First-principles data

Formula; Space group; System; experimental value; Functional; Remark; Result
monoclinic Cu1 Mg1 O2; Cm, #8; -; -; MACE-MPA-0 (machine-learned potential); -; "Hill shear modulus 29.00 GPa; VRH-averaged elastic modulus E 80.55 GPa"
CaWO4; I41/a; -1% biaxial strain in the (001) plane; -; PBE; -; calculated minimum direct band gap 4.141 eV
tetragonal Al6 Ti1 W1; P4/mmm, #123; -; -; r2SCAN; -; volume per atom 15.1 Å3/atom
BaSrHfTiO6; Pmm2; -4.5% biaxial strain in the (001) plane; -; LDA; -; static k value 21.0
orthorhombic Nb1 O6 Pb2 Tl1; Amm2, #38; -; -; MACE-MPA-0 (machine-learned potential); -; formation energy from the elements -1.67 eV per atom
4H-Ag; P63/mmc; started as P63/mmc; "Ag (Fm-3m): shear modulus = 28 GPa (single crystal), Young's modulus = 83 GPa (bulk reference value), transverse speed of sound = 1.61 km/s (polycrystal, 295 K); Ag (fcc, Fm-3m): Poisson's ratio = 0.37 (annealed), longitudinal speed of sound = 3640 m/s (293 K)"; PBEsol; -; "average DOS within approximately ±0.2 eV of the Fermi level 0.273 states/eV per atom; Hill shear modulus 34.30 GPa; VRH-averaged elastic modulus E 93.78 GPa; Voigt-Reuss-Hill Poisson ratio ν_VRH 0.367; polycrystalline longitudinal elastic wave velocity v_l 3.899 km/s; aggregate shear-wave velocity V_S 1.786 km/s"
orthorhombic Cu1 In1 O1; Cmme, #67; external pressure of 3 GPa; -; PBEsol; -; average DOS within approximately ±0.2 eV of the Fermi level 0.122 states/eV per atom
hexagonal Ag3 As2 Ca3 P1; P-6, #174; (0001) in-plane biaxial strain of +1.2%; -; PBEsol; -; strain component in the direction normal to (0001) -0.881 %
tetragonal Cl12 Cs4 Li1 Na1 Sb2; I4/mmm, #139; -3% [001] uniaxial strain; -; PBEsol; -; calculated VBM–CBM gap 1.09 eV
trigonal ordered Sn0.25Ge0.5625Si0.1875; P3m1, #156; +1.5% [0001] uniaxial strain; -; PBEsol; -; volume per atom 25.3 Å3/atom
tetragonal germanium dioxide; -; -; -; PBE+D3(BJ)-ATM; -; harmonic mean of the directional hole effective masses 1.355 m_e
monoclinic Ge2 Si1 Te8 Zr1; C2/m, #12; -; -; LDA; -; average DOS within approximately ±0.4 eV of the Fermi level 0.563 states/eV per atom
rhombohedral iron(III) fluoride; R-3c, #167; -; a = 5.21, c = 13.32 Å (VF3 type), density = 3.52 g/cm³ (D0_12); PBEsol; -; "lattice parameter along the a axis 5.201 Å; c-axis length 13.42 Å; ρ_calc 3.577 g/cm^3; mean NN distance 1.935 Å; distance from fluorine to the closest atom in its first coordination shell 1.935 Å; maximum first-shell bond length around fluorine 1.935 Å"
orthorhombic Hf1 O6 Sr2 Ti1; Amm2, #38; (001) in-plane biaxial strain of -1.5%; -; PET-OMat-S+D3(BJ) (machine-learned potential); -; volume per atom 12.9 Å3/atom
orthorhombic Br1 N1 Ta1; Cmmm, #65; external pressure of 6 GPa; -; CHGNet 0.3.0 (machine-learned potential); doubtful: it relaxed to a cell whose proportions differ from the given one's by over 8%; volume per atom 17.4 Å3/atom
Cu3Au-type VPt3; -; -; VPt3 (I4/mmm): formation enthalpy = -110 kJ/mol (direct synthesis calorimetry at 1473 K); PBE; -; formation energy from the elements -0.45 eV per atom
tetragonal Co1 Pd1 Sn4; P4/mmm, #123; -; -; RPBE; -; "average DOS within approximately ±0.2 eV of the Fermi level 0.510 states/eV per atom; Hill shear modulus 33.01 GPa; VRH-averaged elastic modulus E 87.46 GPa; elastic modulus C11 127.2 GPa; elastic modulus C12 65.06 GPa; elastic modulus C13 58.53 GPa"
trigonal S2 Se2 Sn1 W1; P3m1, #156; -; -; rVV10; -; formation energy from the elements -0.31 eV per atom
monoclinic O3 Pb2 Sn1; P2_1/m, #11; -3.6% [100] uniaxial strain; -; rev-vdW-DF2; -; "maximum first-shell bond length around lead 2.382 Å; mean transverse strain ε_trans 0.460 %"
Nowotny–Juza lithium zinc arsenide; -; -; -; r²SCAN+D3(BJ); -; bulk modulus B 63 GPa
TmLa; P-6m2; -; -; PBE; -; magnetization M 0.56 μB/atom
trigonal In1 Pd1; P-3m1, #164; -; -; PBE; -; average DOS within approximately ±0.2 eV of the Fermi level 0.451 states/eV per atom
rhombohedral Au1 Pd1; R-3m, #166; (0001) in-plane biaxial strain of +1.5%; -; PBEsol; -; strain component in the direction normal to (0001) -1.474 %
trigonal Al1 Cu2 In1 O4; P-3m1, #164; uniaxial [1-100] strain of +3.6%, laterally clamped; -; MACE-MPA-0+D3(BJ) (machine-learned potential); -; wavenumber of the lowest-lying optical phonon at the Brillouin zone centre (negative if imaginary) 48.56 cm^-1
tetragonal Ni1 Pd3 Pt1 Si5; P4mm, #99; -; -; PBE; -; formation energy from the elements -0.25 eV per atom
rhombohedral ordered Ga0.5Al0.5P; R3m, #160; -; -; PBE; -; "elastic modulus C33 162.9 GPa; elastic modulus C44 43.34 GPa; Voigt-Reuss-Hill Poisson ratio ν_VRH 0.244; empirically estimated Vickers hardness 7.409 GPa; polycrystalline longitudinal elastic wave velocity v_l 6.779 km/s; aggregate shear-wave velocity V_S 3.943 km/s"
tetragonal ordered InAs0.5P0.5; P-4m2, #115; -; -; r²SCAN+D3(BJ)-ATM; -; formation energy from the elements -0.36 eV per atom
cubic ordered In0.75Ga0.25P; P-43m, #215; -; -; PBEsol; -; volume per atom 24.0 Å3/atom
ordered Ge0.5Sn0.5Cl2; -; 2D sheet; -; HSE03; -; E_vac − E_VBM 7.32 eV
antiperovskite lithium oxybromide; Pm-3m, #221; -; -; PBEsol; without LO-TO splitting; highest optical phonon frequency at Γ 473 cm^-1
cubic barium titanate; Pm-3m, #221; at the lattice parameters of SrTiO3; unstrained BaTiO3 (tetragonal perovskite, P4mm): highest zone-centre phonon = 520 cm⁻¹ (powder, 300 K, Raman spectroscopy); PBE; without LO-TO splitting; highest optical phonon frequency at Γ 496 cm^-1
trigonal Au3 Cd1 Pb1; P3m1, #156; -1.5% [11-20] uniaxial strain; -; PBEsol; -; "lattice parameter along the a axis 4.638 Å; c-axis length 5.858 Å; ρ_calc 14.07 g/cm^3; mean NN distance 2.814 Å; distance from lead to the closest atom in its first coordination shell 2.852 Å; maximum first-shell bond length around lead 3.524 Å"